At the GFN1-xTB (tight binding) level, GeBi2Te4 in R-3m, rhombohedral (biaxial ε∥ = -2%, (0001) plane) (remark: without LO-TO splitting) shows a highest zone-center phonon of 189 cm⁻¹. Experiment gives unstrained GeBi2Te4 (R-3m) a highest zone-centre phonon of 152 cm⁻¹ (single crystal, 300 K, Raman scattering).
According to MS2, ordered Si0.5Ge0.5 in R-3m, rhombohedral (remark: without LO-TO splitting) has a highest zone-center phonon of 505 cm⁻¹. Experimentally, Si0.5Ge0.5 (diamond-type random alloy, Fd-3m) has a highest zone-centre phonon of 490 cm⁻¹ (film, 300 K, Raman scattering).
At the EAM (force field) level, TaNi2 in I4/mmm (+2.25% biaxial strain in the (100) plane) (remark: without LO-TO splitting) shows a highest zone-center phonon of 260 cm⁻¹.
According to r2SCAN+D4, actinium chloride (AcCl3) in P63/m, hexagonal (remark: without LO-TO splitting) has a highest zone-center phonon of 247 cm⁻¹.
At the GGA-PBE level, YIn2AlN4 in I4/mmm, tetragonal (4 GPa) (remark: without LO-TO splitting) shows a highest zone-center phonon of 592 cm⁻¹.
At the PBE+D3(BJ) level, In2NP in P-4m2, tetragonal (same cell size and shape as In2NAs) (remark: without LO-TO splitting) shows a highest zone-center phonon of 405 cm⁻¹.
According to PET-OMat-S (machine-learned potential), TiTaRuCo in Pmmm, orthorhombic (remark: without LO-TO splitting) has a highest zone-center phonon of 266 cm⁻¹.
At the revPBE level, alpha-tin (remark: without LO-TO splitting) shows a highest zone-center phonon of 171 cm⁻¹. In experiments on Sn (diamond cubic (alpha-Sn), Fd-3m), the highest zone-centre phonon is 198 cm⁻¹ (film, 300 K, Raman spectroscopy).
At the GGA-PBEsol level, rock-salt AgF in Fm-3m (remark: without LO-TO splitting) shows a highest zone-center phonon of 189 cm⁻¹. Experiment gives it a zone-centre TO phonon of 5.1 THz (NaCl structure).
According to r²SCAN, ordered Ga0.5Al0.5N in P3m1, trigonal (biaxial ε∥ = -2.4%, (11-20) plane) (remark: without LO-TO splitting) has a highest zone-center phonon of 820 cm⁻¹.
At the r²SCAN level, CaGaGeH in P3m1, trigonal (biaxial ε∥ = +1%, (0001) plane) (remark: without LO-TO splitting) shows a highest zone-center phonon of 1254 cm⁻¹.
At the revTPSS level, ordered Sn0.5Si0.5O2 in Cmmm, orthorhombic (biaxial ε∥ = -1.5%, (001) plane) (remark: without LO-TO splitting) shows a highest zone-center phonon of 867 cm⁻¹.
At the r²SCAN level, half-Heusler YNiBi (remark: without LO-TO splitting) shows a highest zone-center phonon of 181 cm⁻¹.
At the r²SCAN level, GeZn2O3 in P63mc (remark: without LO-TO splitting) shows a highest zone-center phonon of 525 cm⁻¹.
According to LDA, ordered AlAs0.5Sb0.5 in P4/mmm, tetragonal (4 GPa) (remark: without LO-TO splitting) has a highest zone-center phonon of 301 cm⁻¹.
At the LDA level, zinc-blende BP in F-43m (remark: without LO-TO splitting) shows a highest zone-center phonon of 817 cm⁻¹. Measurements on BP (F-43m) find a highest zone-centre phonon of 794 cm⁻¹ (zinc blende, 300 K, Raman scattering).
At the GGA-PBEsol level, ZnSnN2 in R3m (remark: without LO-TO splitting) shows a highest zone-center phonon of 622 cm⁻¹.
According to GGA-PBE, GaAl2PAs2 in Imm2, orthorhombic (remark: without LO-TO splitting) has a highest zone-center phonon of 414 cm⁻¹.
At the LDA level, cubic antiperovskite Na3OCl (biaxial ε∥ = +1%, (001) plane) (remark: without LO-TO splitting) shows a highest zone-center phonon of 457 cm⁻¹.
According to SevenNet-0 (machine-learned potential), ordered In0.25Ga0.75N in Amm2, orthorhombic (remark: without LO-TO splitting) has a highest zone-center phonon of 656 cm⁻¹.
According to MACE-MPA-0 (machine-learned potential), Sc3LaB in Pm-3m, cubic (same cell size and shape as Sc3LaN) (remark: without LO-TO splitting) has a highest zone-center phonon of 327 cm⁻¹.
At the MACE-MPA-0 (machine-learned potential) level, Zn2HfGeO6 in R3 (remark: without LO-TO splitting) shows a highest zone-center phonon of 709 cm⁻¹.
At the SevenNet-0 (machine-learned potential) level, La2TiFeO6 in P4/mmm (remark: without LO-TO splitting) shows a highest zone-center phonon of 640 cm⁻¹.
According to GGA-PBE, matlockite-type SrFBr in P4/nmm, tetragonal (uniaxial strain ε = -1% along [110]) (remark: without LO-TO splitting) has a highest zone-center phonon of 280 cm⁻¹.
According to PET-OMAD-S (machine-learned potential), ZrMoN2 in P4/mmm, tetragonal (remark: without LO-TO splitting) has a highest zone-center phonon of 521 cm⁻¹.
At the GGA-PBEsol level, CoNiAl2 in P4/mmm (-1.2% biaxial strain in the (100) plane) (remark: without LO-TO splitting) shows a highest zone-center phonon of 397 cm⁻¹.
At the PET-MAD-S 1.6 (machine-learned potential) level, rock-salt LaN in Fm-3m (remark: without LO-TO splitting) shows a highest zone-center phonon of 151 cm⁻¹.
At the PBE+D3(BJ) level, Pd3P2S8 in P-3m1 (-3% uniaxial strain along [1-100]) (remark: without LO-TO splitting) shows a highest zone-center phonon of 701 cm⁻¹. Experiment gives unstrained Pd3P2S8 (P-3m1) a highest zone-centre phonon of 720 cm⁻¹ (Raman).
According to r²SCAN, fluorite-type CoSi2 in Fm-3m (at 15 GPa) (remark: without LO-TO splitting) has a highest zone-center phonon of 396 cm⁻¹.
At the GGA-PBE level, orthorhombic zinc silicon nitride (biaxial ε∥ = +2%, (010) plane) (remark: without LO-TO splitting) shows a highest zone-center phonon of 880 cm⁻¹.
According to GGA-PBE, CaGa2P2 in P63/mmc, hexagonal (remark: without LO-TO splitting) has a highest zone-center phonon of 315 cm⁻¹.
At the PW91 level, a 2D sheet of indium monotelluride (InTe) (under an in-plane biaxial strain of -1%) (remark: without LO-TO splitting) shows a highest zone-center phonon of 199 cm⁻¹.